Simulation summary

Within r2SCAN+U, K3Ni2SbO6 (space group C2/m) is found to have a volume of 12.8 Å3/atom.
CuI₂Br₄ (space group P1, #1) was studied in r2SCAN+rVV10, where its volume equals 31.1 Å3/atom.
Within r²SCAN, K₃MgCO₇P (space group Pmmn, #59) is found to have a volume of 13.7 Å3/atom.
ZnNa₄P₂ (space group R3̄m, #166) was studied in r2SCAN+rVV10, where its volume equals 24.5 Å3/atom.
Within r2SCAN+rVV10, SrPd2Bi (space group Pmmn) is found to have a volume of 23.9 Å3/atom.
Ta5Mn3 (space group P4/mmm) was studied in r²SCAN, where its volume equals 15.2 Å3/atom.
Within r²SCAN, Zn₂Pd₆B (space group Fm3̄m, #225) is found to have a volume of 14.0 Å3/atom.
Within r²SCAN, Cd(BF4)2 (space group C2/c) is found to have a volume of 12.6 Å3/atom. In experiments on Cd(BF4)2 (Pbca), the volume is 12.00 Å³/atom (293 K, diffraction).
CaSnO3 (space group R-3c) was studied in r²SCAN, where its volume equals 12.5 Å3/atom. When CaSnO3 (Pm-3m) is measured, the volume is 10.97 Å³/atom (diffraction).
Co6NiAs4 (space group P-6m2) was studied in r²SCAN, where its volume equals 12.3 Å3/atom.
Within r²SCAN, Sn₃InPt₄La₂ (space group P4̄m2, #115) is found to have a volume of 22.7 Å3/atom.
C₈H₁₂ClN₃O (space group P1̄, #2) was studied in r2SCAN+rVV10, where its volume equals 9.1 Å3/atom.
PtCa₂SrBa (space group P4/mmm, #123) was studied in r²SCAN, where its volume equals 41.4 Å3/atom.
Within r²SCAN, LaRbFr₂F₆ (space group Fm3̄m, #225) is found to have a volume of 24.9 Å3/atom.
Nb₃SI₄Br₃ (space group P3m1, #156) was studied in r2SCAN+rVV10, where its volume equals 28.7 Å3/atom.
Within r²SCAN, K3Cu2O4 (space group Cmcm) is found to have a volume of 16.4 Å3/atom.